| Formula | Symmetry | Case | Method | Remark | Result | experimental value |
|---|---|---|---|---|---|---|
| AlIn6As7 | R3m | - | PET-MAD-S 1.6+D3(BJ) (machine-learned potential) | - | shear modulus (Hill average) 25.84 GPa; Young's modulus (Hill average) 67.76 GPa; elastic constant C11 100.1 GPa; elastic constant C12 43.06 GPa; elastic constant C13 35.20 GPa; elastic constant C33 111.1 GPa | - |
| Li2K2OI2 | I4/mmm | - | PBEsol | - | calculated band gap 2.76 eV | - |
| AlGa2InAs4 | Pm | - | PBE | - | volume 25.1 Å³ per atom | - |
| PdCrOSe | Pm | ε_[001] = +1.6%, uniaxial | LDA | - | magnetic moment 0.00 μB per atom | - |
| AuMn | C2/m | - | rSCAN | - | density of states within about 0.4 eV of the Fermi level 0.487 states/eV per atom; largest spin moment on one atom 3.987 μB | AuMn (phase not stated): ordered moment = 4.6 μB (for Mn, neutron diffraction) |
| TiZrN2 | P-6m2 | - | r2SCAN | - | density of states within about 0.2 eV of the Fermi level 0.278 states/eV per atom | - |
| Ta2O5 (tantalum pentoxide) | Pmmn | (100) biaxial strain, ε = -1% | PBE | doubtful: the cell's symmetry or starting geometry may have kept it from a lower structure | hole mass (harmonic mean over directions) 2.203 m_e; energy relative to the unstrained cell 3.316 meV/atom; mean in-plane stress, positive in tension -3.155 GPa | - |
| Ga2AgLiSi2 | P-3m1 | - | PBE | - | density 4.777 g/cm³; mean distance to the nearest neighbour 2.595 Å; lattice constant a 4.166 Å; lattice constant c 7.180 Å; mean distance from the Ga site to its 3 nearest neighbours 2.473 Å | - |
| Fe3CoB4 | Imm2 | - | AM05 | - | magnetic moment 0.53 μB per atom | - |
| Ga5P2As3 | I-4m2 | ε_[100] = +0.5%, uniaxial | GFN1-xTB (tight binding) | - | volume 23.4 Å³ per atom | - |
| Mg6CdZnO8 | P2/m | +1% biaxial strain in the (010) plane | r2SCAN | - | energy relative to the unstrained cell 2.029 meV/atom; mean in-plane stress, positive in tension 3.540 GPa | - |
| Ti3Ag2La2O10 | I4/mmm | P = 10 GPa | LDA | - | volume 11.2 Å³ per atom | Ti3Ag2La2O10 (I4/mmm) at ambient pressure: volume = 12.43 Å³/atom (diffraction) |